Calculated properties

With r2SCAN, we obtain for C1 Hf3 Zn3 (Fd-3m) a volume of 16 Å³ per atom. With HSEsol, we obtain for Cs12 Hg12 Sb11 Se36 Y1 (Cm) (no spin) a volume of 32 Å³ per atom. With r2SCAN+rVV10, we obtain for zincblende indium arsenide a volume of 28 Å³ per atom. In the lab, it shows a volume of 27.79 Å³/atom (diffraction). With r2SCANh, we obtain for Zn8InGa15O32 (R-3m) a volume of 10 Å³ per atom. With r2SCAN, we obtain for pyrite-type magnesium ditelluride a volume of 30 Å³ per atom. In experiments on MgTe2 (Pa-3), the volume is 28.89 Å³/atom (diffraction). With rev-vdW-DF2, we obtain for In1 S3 Sc1 (Cmc2₁) a volume of 23 Å³ per atom. Calculations on Ta3Sb (Pm-3n) with r2SCAN yield a volume of 18 Å³ per atom. In the lab, it shows a volume of 18.24 Å³/atom (diffraction). Calculations on Cd1 Mg1 Se2 (Pmn2₁) with r2SCAN+rVV10 yield a volume of 27 Å³ per atom. Calculations on Cu9 Gd1 In2 (P4/mbm) with r2SCAN yield a volume of 14 Å³ per atom. Calculations on Ga2 La1 Ru1 (Pnma) with r2SCAN yield a volume of 20 Å³ per atom. With r2SCAN, we obtain for hexagonal copper(II) sulfide (no spin) a volume of 17 Å³ per atom. As measured, CuS (P63/mmc) has a volume of 16.96 Å³/atom (295 K, diffraction). With r2SCAN+U+rVV10, we obtain for Li1 Mg3 O5 V1 (Cm) a volume of 9 Å³ per atom.